Calculated properties

r²SCAN predicts that Si2BP [I-42d] has a mass density of 2.67 g/cc, an energy above the lowest-energy combination of other phases of 38 meV/atom and a cohesive energy of 4.93 eV/atom.

r²SCAN predicts that RbB6 [Pm-3m] has a magnetic moment per atom of 0.00 μB per atom.

HSE06 predicts that B1 CaTe has a calculated band gap of 2.29 eV. Experiment gives it an optical gap of 4.1 eV.

derived from r2SCAN and from the RPA on formation and cohesion (on r2SCAN's orbitals) gives distorted perovskite CaHfS3 a ΔEf(RPA) − ΔEf(DFT) of 0.041 eV/atom.

r2SCAN+U gives GdY3V4O16 [C222] a volumetric strain ΔV/V0 due to filling with Li of 6.7 %, an average open-circuit voltage (OCV) for Li insertion of 1.30 V, an energy above competing phases after full Li insertion of 111 meV/atom, a number of Li atoms inserted per formula unit of 4 and an avg. E_bind per interstitial Li atom of 1.30 eV.

r²SCAN gives InGeS3 [P-31m] a ΔHf of -0.56 eV/atom.

r²SCAN predicts that Y5Ru2O12 [C2/m] has a magnetic moment per atom of 0.00 μB per atom.

HSE06 gives Mn5O8 [C2/m] a highest magnetic moment on any atom of 4.13 μ_B, a Js of 0.00 T and an energy of the lowest non-ferromagnetic order relative to the ferromagnetic state of -17 meV per magnetic atom. Measurements on Mn5O8 (C2/m) find an ordered moment of 3.8 μB (for Mn, 9 K, neutron powder diffraction).